Simulation summary

* TeO₂ (Fdd2), under 5 GPa pressure: r2SCAN meta-GGA (remark: without LO-TO splitting) highest optical phonon frequency at Γ 758 1/cm [measured: TeO2 (P41212): highest zone-centre phonon 786 cm⁻¹ (at 85 K, by Raman scattering, on a single crystal)]